Calculated properties

Formula; Symmetry; System; experiment; Functional; Remark; Result
KCdInCl6; P312, #149; fixed RbCdInCl6 cell; -; DD-r²SCANH; -; computed smallest direct gap 6.980 eV
Ga3AlPAs3; Pmm2; +3% uniaxial strain along [100]; -; MGGAC; -; computed smallest direct gap 1.925 eV
Cu4HF3; Pm-3m, #221; -; -; HSE; -; computed smallest direct gap 1.466 eV
BaTa2S6; C2/m, #12; ε_biax = +2% in the (100) plane; -; r²SCANh; -; computed smallest direct gap 2.167 eV
BiAs5Se6Te3; P3m1, #156; -; -; optB88-vdW; -; computed smallest direct gap 0.353 eV
Mo3Se2S2Te2; Cm, #8; -; -; rVV10; -; computed smallest direct gap 1.061 eV
K3Cd2F7; I4/mmm, #139; fixed K3Zn2F7 cell; -; evGW@r²SCAN; -; "computed smallest direct gap 9.893 eV; median energy of the optical transitions 21.04 eV"
AsSb3S3Te3; Pm, #6; -; -; rMS-RPBEl; doubtful: the gap is so narrow that the bands may be crossed or inverted; computed smallest direct gap 0.282 eV
Ca2SnGeO6; I4/m, #87; fixed Ca2TiGeO6 cell; -; HSE; -; "computed smallest direct gap 4.736 eV; median energy of the optical transitions 12.15 eV"
C18H4Cl4N4S4; P-1, #2; pressure: 2 GPa; -; HSE06+D3; -; "computed smallest direct gap 1.939 eV; hole mass (harmonic mean over directions) 1.004 m_e"
HfSe3; P21/m; +1.5% uniaxial strain along [010]; -; r²SCAN+D3(BJ); -; computed smallest direct gap 0.958 eV
NaLiZnS2; P3m1, #156; ε_biax = -0.75% in the (0001) plane; unstrained NaLiZnS2 (alloy, P-3m1): band gap 3.41 eV (UV-Vis transmission); HSE; -; "computed smallest direct gap 3.090 eV; hole mass (harmonic mean over directions) 0.753 m_e"
Ba2GeO4; Ama2, #40; -; -; r²SCAN; -; computed smallest direct gap 4.263 eV
Na2ScH5; P4/mmm, #123; -; -; r²SCAN0; -; computed smallest direct gap 3.774 eV
Na2SeO4; Cmcm, #63; ε_[010] = +1.5%, uniaxial; -; r²SCAN; -; computed smallest direct gap 4.326 eV
CsAlS2; C2/c; -2.25% uniaxial strain along [010], other dimensions held; -; HLE17; -; computed smallest direct gap 4.752 eV